Simulation summary

[r2SCAN+U] Ca2MnSnO6 (space group P21/c), (11-3) surface: specific surface energy = 1.40 J/m²
[DFT (r2SCAN)] Ca2AlPN4 (space group Pmmn), (001) surface: specific surface energy = 1.09 J/m²
[r2SCAN+rVV10] double perovskite Cs2AgAsCl6 (space group Fm-3m): ΔEf = -1.50 eV per atom
[DFT (r2SCAN)] ScTi9N10 (space group P-1): mean atomic volume = 9.6 Å^3/atom
[AMSET without the carriers' screening of phonons (r2SCAN's bands fitted to HSE06's, with spin-orbit coupling)] wolframite-type ScTaO4 (space group P2/c): Fröhlich scattering fraction for holes in the impurity-free crystal at 600 K = 94 %, p-type power factor anisotropy at 600 K (AMSET, best-axis peak over worst-axis value at the same doping) = 1.7, maximum p-type power factor along the best axis at 600 K from AMSET = 5.5 μW/(cm K²), p-type conductivity at p = 10¹⁹ cm⁻³ and 600 K (AMSET) = 1 S/cm, μp from AMSET at 600 K and 10¹⁹ holes/cm³ = 1 cm² V⁻¹ s⁻¹
[r2SCAN+rVV10] ZnIn2SnP4 (space group I-4): calculated smallest valence-to-conduction band separation at the same k-point = 1.10 eV
[DFT (r2SCAN)] Tb2Co2Tl (space group Cmmm) (remark: 4f moments left out): largest site-resolved magnetic moment = 1.54 μB, net magnetization = 0.00 T, absolute value of the spin polarization at EF = 0.00 %, energetic preference for ferromagnetism over the lowest-lying alternative ordering = -33 meV per magnetic atom
[DFT (r2SCAN)] YV3O9 (space group P21/m), (001) surface (remark: perhaps lowered by a distortion): specific surface energy = 0.45 J/m²
[r2SCAN+D4] Ag10Si4O13 (space group P-1): magnetic moment per atom = 0.00 μ_B/atom
[DFT (r2SCAN)] Ag2AlBS4 (space group I-4), (103) surface: specific surface energy = 0.61 J/m²
[Boltzmann equation in r2SCAN+rVV10] ZnInAsTe (space group R3m): relative coherence contribution to the lattice thermal conductivity at 300 K (BTE, r2SCAN) = 1.00 %, κL,max/κL,min (r2SCAN+vdW, 300 K) = 1.24, smallest principal value of the lattice thermal conductivity tensor at 300 K from r²SCAN with van der Waals interactions = 10.56 W/m·K, mode-averaged phonon linewidth normalized by frequency at 300 K in r2SCAN with van der Waals corrections = 1.6 %, κl,avg (300 K, phonon BTE, r2SCAN) = 12.28 W/m·K
[DFT (r2SCAN)] Pt6Cd2B (space group Fm-3m): magnetic moment per atom = 0.00 μ_B/atom
[DFT (r2SCAN)] NiZnAl4 (space group I41/amd): magnetic moment per atom = 0.00 μ_B/atom
[hybrid DFT (HSE06)] Sr8Bi5I (space group I-4): calculated smallest valence-to-conduction band separation at the same k-point = 1.15 eV
[r2SCAN+rVV10] Zn3Al2Te6 (space group C2), temperature: 300: c-axis lattice thermal conductivity at 300 K from the Boltzmann transport equation with r2SCAN = 6.42 W/m·K
[r2SCANh] rock-salt SrO (space group Fm-3m): magnetic moment per atom = 0.00 μ_B/atom
[hybrid DFT (HSE06)] CdGa4As4Se (space group R3m): magnetic moment per atom = 0.00 μ_B/atom
[r2SCAN+U+rVV10] KCu3P3O8F6 (space group C2/c): mean atomic volume = 12.6 Å^3/atom [lab value: volume = 12.78 Å³/atom (120 K, diffraction)]
[strained cells' stresses (r2SCAN+rVV10)] BaZnCl4 (space group Pnna): longitudinal modulus used as AMSET input = 41 GPa
[DFT (r2SCAN)] NbNi4P2 (space group P42/mnm): ρ(300 K) for 8 nm × 8 nm wire (r2SCAN, SOC-corrected where applicable) = 68.6 uOhm cm, τ_Drude (300 K, r2SCAN, SOC-corrected where applicable) = 12.2 fs, r2SCAN Ziman electron-phonon resistivity at 77 K, SOC-corrected where applicable = 7.14 uOhm cm, ωp (r2SCAN + SOC correction, if any) = 2.68 eV, temperature coefficient of the phonon-limited resistivity at 300 K (r2SCAN, with any spin-orbit correction) = 0.380 % per K, ratio of worst-direction to best-direction resistivity in r2SCAN, after any SOC correction = 1.13
[r2SCAN+rVV10] Ba2Zr7O16 (space group R-3), (11-26) surface: specific surface energy = 1.32 J/m²
[DFT (r2SCAN)] CaPdCu (space group Pnma): magnetic moment per atom = 0.00 μ_B/atom
[r2SCAN+rVV10] SiTe (space group Pnma): magnetic moment per atom = 0.00 μ_B/atom
[r2SCANh, of the electrons alone, at long wavelengths] Sr6ScAl(BO3)6 (space group R-3): optical anisotropy Δn = 0.016, refr. index = 1.729